First-principles data

Calculations on ordered NbW<sub>0.5</sub>Mo<sub>0.5</sub> [Pmm2] (at 4 GPa) with DFT-PBE yield an a-axis length of 3.209 Å, a b-axis length of 4.541 Å, a length of lattice vector c of 9.114 Å, a mass per unit volume of 11.64 g/cm^3, an average nearest-neighbor distance of 2.760 Å and a minimum first-shell distance around W of 2.770 Å.
With DFT-PBEsol, we obtain for CCrNTi [Cm] (+0.75% biaxial strain in the (001) plane) an a-axis length of 5.100 Å, a b-axis length of 3.014 Å, a length of lattice vector c of 5.028 Å, a mass per unit volume of 5.763 g/cm^3, an average nearest-neighbor distance of 2.060 Å and a minimum first-shell distance around N of 2.088 Å.
With DFT-PBE, we obtain for GeO<sub>4</sub>Sn<sub>2</sub>Zn [Cm] (-1.2% biaxial strain in the (100) plane) an a-axis length of 5.500 Å, a b-axis length of 5.393 Å, a length of lattice vector c of 9.314 Å, a mass per unit volume of 5.459 g/cm^3, an average nearest-neighbor distance of 2.051 Å and a minimum first-shell distance around Zn of 2.058 Å.
With DFT-r2SCAN, we obtain for nickel monosilicide [Pmmn] (-1.5% uniaxial strain along [001]) an a-axis length of 3.012 Å, a b-axis length of 3.259 Å, a length of lattice vector c of 4.593 Å, a mass per unit volume of 6.393 g/cm^3, an average nearest-neighbor distance of 2.294 Å and a minimum first-shell distance around Si of 2.294 Å. Experiment gives NiSi (Pmmn) a = 3.021 Å (synchrotron powder XRD, on the paper's own axes). Experiment gives unstrained NiSi (Pnma) a density of 5.99 g/cm³.
Calculations on LaNi<sub>7</sub>In<sub>6</sub> intermetallic [Ibam] with DFT-PBE yield an a-axis length of 8.050 Å, a b-axis length of 9.411 Å and a length of lattice vector c of 12.61 Å.
With DFT-r2SCAN, we obtain for ordered Zr<sub>0.5</sub>Ti<sub>0.5</sub>N [C2/m] (C2/m order) an a-axis length of 13.68 Å, a b-axis length of 3.128 Å, a length of lattice vector c of 6.256 Å, a mass per unit volume of 6.393 g/cm^3, an average nearest-neighbor distance of 2.169 Å and a lattice angle β of the conventional cell of 103.3 °.
With DFT-PBEsol, we obtain for a nanosheet of molybdenum(IV) telluride an a-axis length of 3.483 Å, an average nearest-neighbor distance of 2.700 Å, an out-of-plane distance between the outermost atoms of 3.605 Å, a minimum first-shell distance around Mo of 2.700 Å and a d<sub>max</sub> from Mo to its first coordination shell of 2.700 Å.
Calculations on Al<sub>3</sub>B<sub>3</sub>N<sub>8</sub>Sc<sub>2</sub> [Pm] with DFT-PBEsol yield an a-axis length of 5.448 Å, a b-axis length of 2.989 Å, a length of lattice vector c of 9.262 Å, a mass per unit volume of 3.472 g/cm^3, an average nearest-neighbor distance of 1.718 Å and a lattice angle β of the conventional cell of 90.26 °.